Simulation summary

With PET-OMat-S (machine-learned potential), we obtain for La<sub>3</sub>Au<sub>4</sub>Sn<sub>2</sub> [C2/m] a ΔE<sub>f</sub> of -0.8 eV atom⁻¹.
Calculations on Ag2CuSnS4 [I-4] with DFT-r2SCAN yield a density of states N(E) averaged over approximately E<sub>F</sub> ± 0.4 eV of 0.571 states/eV per atom.
Calculations on a neutral tin-on-silver antisite (SnAg) in Ag<sub>3</sub>SnSe<sub>3</sub> [R-3] (28-site supercell, all Δμ = 0 relative to the elemental phases) with SevenNet-0 (machine-learned potential) yield a defect formation enthalpy ΔH<sub>f</sub> of -0.3 eV.
With N12, we obtain for NiTe<sub>5</sub> [P2/m] a density of states N(E) averaged over approximately E<sub>F</sub> ± 0.4 eV of 0.495 states/eV per atom.
With DFT-HSE06, we obtain for the TaRh<sub>3</sub>(0001) surface [R-3m] (d<sub>slab</sub> = 4.4 Å) (remark: doubtful: it includes the strain energy of another functional's geometry) a specific surface energy of 2.5 J m⁻².
Calculations on Y2CoAuC [Cmmm] with DFT-PBEsol yield a density of states N(E) averaged over approximately E<sub>F</sub> ± 0.4 eV of 0.470 states/eV per atom.
Calculations on a neutral interstitial boron atom (B<sub>i</sub>) in Mg<sub>2</sub>NiIn<sub>8</sub> [P4/mmm] (33-site supercell) with HSE12 yield a density of states N(E) averaged over approximately E<sub>F</sub> ± 0.4 eV of 0.338 states/eV per atom.
Calculations on Bi<sub>2</sub>CuO<sub>4</sub> [I4/mmm] with HISS yield a density of states N(E) averaged over approximately E<sub>F</sub> ± 0.2 eV of 0.081 states/eV per atom.
Calculations on Ra substituting for La in a sheet of LaTlI (1 in 8) with DFT-r2SCAN (remark: doubtful: a reported test of magnetic order or of stability may not show what is said of it) yield a ⟨d⟩ from the doped site to its 6 NNs of 3.514 Å.
With PBEsol+DMFT, we obtain for the (110) surface of VW3 [Fm-3m] (4.4 Å film) a largest paramagnetic-state d-shell local moment at long times of 0.274 Bohr magnetons, a max. instantaneous d moment of 1.862 Bohr magnetons and a m*/m<sub>band</sub> of 1.096.
With HISS, we obtain for a neutral platinum-site vacancy (VPt) in TiPtPd [Pnma] (24-site supercell) a density of states N(E) averaged over approximately E<sub>F</sub> ± 0.4 eV of 0.463 states/eV per atom.
Calculations on the VCo<sub>8</sub>(110) surface [I4/mmm] (d<sub>slab</sub> = 20.9 Å) with DFT-r2SCAN (remark: doubtful) yield a work function φ of 4.3 eV.
With WC, we obtain for La<sub>8</sub>Si<sub>5</sub>As [I-4] a density of states N(E) averaged over approximately E<sub>F</sub> ± 0.4 eV of 0.690 states/eV per atom.
With TM, we obtain for the (110) surface of RuNi4Al5 [C2/m] (7.7 Å film) a density of states N(E) averaged over approximately E<sub>F</sub> ± 0.2 eV of 0.503 states/eV per atom.
With DFT-PBEsol, we obtain for Ti substituting for Hf in Hf3VC4 [Pm-3m] (1 in 12) a density of states N(E) averaged over approximately E<sub>F</sub> ± 0.4 eV of 0.350 states/eV per atom.
Calculations on the CaWF<sub>6</sub>(001) surface [Fm-3m] (d<sub>slab</sub> = 12.6 Å) with PET-MAD-S 1.6 (machine-learned potential) yield a specific surface energy of 0.3 J m⁻².
With DFT-HSE06, we obtain for the MgSc<sub>6</sub>Cu<sub>5</sub>(010) surface [Cmmm] (d<sub>slab</sub> = 13.8 Å) (remark: doubtful: it includes the strain energy of another functional's geometry) a specific surface energy of 1.3 J m⁻².
Calculations on SrRhZnIn [R3m] with DFT-PBEsol yield a ΔE<sub>f</sub> of -0.3 eV atom⁻¹.
With r2SCAN-L, we obtain for TiMo<sub>3</sub> [P2<sub>1</sub>/m] a calculated band-gap energy of 0.0 eV.
With PBEsol+SOC, we obtain for DyOF [R-3m] a net magnetic moment μ of 1.6 μB per atom.
Calculations on palladium replacing cobalt (PdCo) (site 1 of 5) in FeCo<sub>4</sub> [P-6m2] (4.17% Pd-doped) with DFT-PBEsol yield a lattice constant a of 2.470 Å, a lattice parameter c of 20.15 Å, a ⟨d⟩ from the doped site to its 12 NNs of 2.506 Å and a change in average atomic volume of 2.757 %.
With PET-MAD-S 1.6 (machine-learned potential), we obtain for K<sub>3</sub>ScH<sub>5</sub>F [P1] a mean atomic volume of 18 Å^3/atom.
Calculations on the La<sub>3</sub>AgAl<sub>3</sub>Ge<sub>2</sub>(10-10) surface [P-62m] (d<sub>slab</sub> = 6.3 Å) with DFT-r2SCAN yield a density of states N(E) averaged over approximately E<sub>F</sub> ± 0.2 eV of 0.339 states/eV per atom.
Calculations on a neutral molybdenum-site vacancy (VMo) in ordered W<sub>0.5</sub>Mo<sub>0.5</sub>Si [P4mm] (32-site supercell, all Δμ = 0 relative to the elemental phases) with PET-OMat-S (machine-learned potential) yield a defect formation enthalpy ΔH<sub>f</sub> of 3.8 eV.
Calculations on a neutral phosphorus-site vacancy (VP) in Al<sub>3</sub>PAs<sub>2</sub> [C2] (48-site supercell) with LC-ωPBE (remark: doubtful) yield a calculated largest spacing between adjacent energy levels near the Fermi level of 4.931 eV.
With DFT-PBEsol, we obtain for the BaSn<sub>3</sub>(0001) surface [P6<sub>3</sub>/mmc] (d<sub>slab</sub> = 5.4 Å) a specific surface energy of 0.5 J m⁻².
With DFT-PBEsol, we obtain for the Pd<sub>5</sub>NiGeSi<sub>2</sub>(010) surface [Amm2] (d<sub>slab</sub> = 5.6 Å) a density of states N(E) averaged over approximately E<sub>F</sub> ± 0.2 eV of 0.331 states/eV per atom.
With DFT-PBEsol, we obtain for the (101) surface of NiNbGe2 [P4/nmm] (10.1 Å film) a net magnetic moment μ of 0.0 μB per atom.
Calculations on the Hf<sub>4</sub>SiP(101) surface [P4/mcc] (d<sub>slab</sub> = 4.0 Å) with r2SCAN+SOC yield a density of states N(E) averaged over approximately E<sub>F</sub> ± 0.2 eV of 0.686 states/eV per atom.
Calculations on NiC4N6 [P42/mnm] with r2SCAN+rVV10 yield a maximum spin magnetic moment on a single atom of 1.678 Bohr magnetons. Experiment gives NiC4N6 (Pnnm) an ordered moment of 2.21 μB (for Ni, neutron powder diffraction).
Calculations on SrPdP [I41md] with PET-OMAD-S (machine-learned potential) yield a mean atomic volume of 21 Å^3/atom.
Calculations on Hf<sub>2</sub>ZrTiO<sub>8</sub> [C2/m] with DFT-HSE06 yield a calculated largest spacing between adjacent energy levels near the Fermi level of 4.167 eV and a calculated ε(lowest unoccupied) − ε(highest occupied) of 4.167 eV.